First-principles data

crystal & symmetry & system & functional & remark & result & experiment \\
\hline
Ba2LaNbO6 & Fm-3m & - & PET-MAD-S 1.6 (machine-learned potential) & - & volume 16.4 Å³ per atom & Ba2LaNbO6 (C2/m): volume = 16.10 Å³/atom (diffraction) \\
tetragonal HfCoNiSi2 & I-4m2, #119 & - & r²SCAN & - & density of states within about 0.2 eV of the Fermi level 0.400 states/eV per atom; spin polarisation near the Fermi level 3.98 %; largest spin moment on one atom 0.832 μB & - \\
rhombohedral Zn2HfSnO6 & R3, #146 & - & MACE-MPA-0 (machine-learned potential) & - & lowest optical phonon at the zone centre (negative if imaginary) 37.55 cm⁻¹ & - \\
monoclinic TaMoPt4Si6 & Pm, #6 & uniaxial strain ε = -1.6% along [001] & PBE & - & volume 15.1 Å³ per atom & - \\
monoclinic Fe7Co5Ni2 & P2/m, #10 & under biaxial strain of +2% in the (001) plane, other dimensions fixed & PET-OMat-S (machine-learned potential) & - & energy relative to the unstrained cell 10.73 meV/atom; mean in-plane stress, positive in tension 7.228 GPa & - \\
rhombohedral NaBiO3 & R-3c, #167 & - & SevenNet-0 (machine-learned potential) & - & formation energy -1.13 eV per atom & - \\
hexagonal NbN & P6_3mc, #186 & - & PBEsol & - & density of states within about 0.2 eV of the Fermi level 0.291 states/eV per atom; mean Fermi velocity 3.251 10⁵ m/s; energy relative to the rocksalt structure 288.8 meV/atom & - \\
orthorhombic ordered In0.5Ga0.5P0.75Sb0.25 & Amm2, #38 & - & PBE & - & formation energy -0.20 eV per atom & - \\
monoclinic ordered Cd0.5Zn0.5O & Cm, #8 & +1% equibiaxial strain in (001) & PBEsol & - & energy relative to the unstrained cell 0.566 meV/atom; mean in-plane stress, positive in tension 0.700 GPa & - \\
orthorhombic HfTi2GeO8 & Pmm2, #25 & - & PBEsol & - & lowest optical phonon at the zone centre (negative if imaginary) 38.05 cm⁻¹; mean electronic relative permittivity 5.370; long-wavelength refractive index (mean over directions) 2.317 & - \\
monoclinic Ge2InSbTe5 & Cm, #8 & under biaxial strain of +4.5% in the (100) plane, other dimensions fixed & PBE & doubtful: the gap is so narrow that the bands may be inverted & electron effective mass 0.19 electron masses & - \\
tetragonal Li2CaGeO4 & I-42m, #121 & -1.5% equibiaxial strain in (001) & r2SCAN+rVV10 & - & calculated smallest direct gap 5.120 eV & - \\
cubic Cs2KInI6 & Fm-3m, #225 & under biaxial strain of +2.4% in the (001) plane, other dimensions fixed & r²SCAN & - & energy relative to the unstrained cell 4.840 meV/atom; mean in-plane stress, positive in tension 0.643 GPa & - \\
rhombohedral GaFeO3 & R32, #155 & -2.4% equibiaxial strain in (11-20) & PBE & not the ground state & magnetic moment 0.99 μB per atom & unstrained GaFeO3 (orthorhombic Pc2_1n, Pna21): saturation moment per atom = 0.09 μB (ceramic, 5 K, vibrating sample magnetometry) \\
monoclinic SnSi3CGe3 & Cm, #8 & +1.5% equibiaxial strain in (001) & PBE & - & energy relative to the unstrained cell 4.533 meV/atom; mean in-plane stress, positive in tension 2.330 GPa & - \\
H2TeO4 & P212121 & on the lattice of H2SeO4 & LDA & - & electron effective mass 0.58 electron masses & - \\